First-principles data

- orthorhombic Ga2Rh5Si (space group Pbam, orthorhombic): r²SCAN field gradient Vzz (Ga) 5.31 ×10²¹ V/m², field gradient's asymmetry (Ga) 0.20, quadrupole coupling size (Ga) 22.0 MHz, highest NQR line (Ga) 11.1 MHz, field gradient Vzz (Si) 2.62 ×10²¹ V/m², field gradient's asymmetry (Si) 0.60
- orthorhombic SnPdCa2 (space group Amm2, orthorhombic): r²SCAN energy of formation -0.67 eV per atom
- trigonal nickel tantalate (space group P321, trigonal): r2SCAN+U Curie Weiss temperature -5.7 K [lab value: NiTa2O6 (P42/mnm): Curie-Weiss temperature = -32 K (from the magnetic susceptibility, on a powder)]
- CsLiRuF6 (space group P312): HSE06 calculated least direct gap 2.57 eV
- Ca3AgZn8 (space group R3m): r²SCAN interband ε2 (3 eV) 7.6, interband ε2 (5 eV) 4.5
- tetragonal AlTaZr2 (space group P4/mmm, tetragonal): r²SCAN permittivity at 633 nm (ε1) 4.2, permittivity at 633 nm (ε2) 19
- rhombohedral Ac3YRb4S8 (space group R-3m, rhombohedral): r2SCAN+rVV10 mean Bader charge (Rb) 0.80 e, mean Bader charge (Y) 2.06 e, mean Bader charge (Ac) 2.06 e, mean Bader charge (S) -1.43 e
- monoclinic Au3Ag2Pt2 (space group C2/m, monoclinic): r²SCAN width of hyperbolic range 0.00 eV, mean interband ε2 from 800 to 2500 nm 32
- monoclinic ErTb2K3S6 (space group C2/m, monoclinic): r2SCAN+rVV10 (remark: 4f levels left out) energy above hull 1 meV/atom, density 4.33 g/cm³
- orthorhombic SnNbTi2 (space group Cmcm, orthorhombic): r²SCAN nearest neighbours (Ti–Nb) 2.76 Å, nearest neighbours (Ti–Sn) 2.82 Å
- monoclinic NbLiO2F2 (space group P2_1/c, monoclinic): r²SCAN mean electron mass 5.10 electron masses
- HgCd4Se5 (space group P3m1): r2SCAN+rVV10 distance to the next valence band 0.00 eV
- orthorhombic NbTaTi (space group Fmm2, orthorhombic): r²SCAN mean Bader charge (Ti) 0.71 e, mean Bader charge (Ta) -0.44 e, mean Bader charge (Nb) -0.27 e
- monoclinic NpScBa2S6 (space group P2_1/c, monoclinic): r2SCAN+rVV10 shifted to the HSE06 gap calculated onset above band gap 0.10 eV, onset of direct absorption at 10 per μm 2.02 eV, direct absorption at 589 nm 16 per μm, efficiency of an ideal solar cell 0.5 μm thick by direct absorption 27.6 %
- orthorhombic CH3N5OZn (space group Pbcm, orthorhombic): r2SCAN+rVV10 shifted to the HSE06 gap refractive index at 589 nm (along a) 1.85, refractive index at 589 nm (along b) 1.85, refractive index at 589 nm (along c) 1.56
- Mn2HfSnO6 (space group R3): r2SCAN+U effective density of valence states at 300 K 4.4e+20 per cm³, distance to the next valence band of its spin 0.00 eV, distance to the valence top of the other spin 0.03 eV